Calculated properties

Compound	Symmetry	Functional	Site-resolved spin magnetic moment of Ni [Bohr magnetons]	experimental value
NiPS₃	C2/m	r2SCANh	1.52	ordered moment 1.05 μB (for Ni, by neutron diffraction)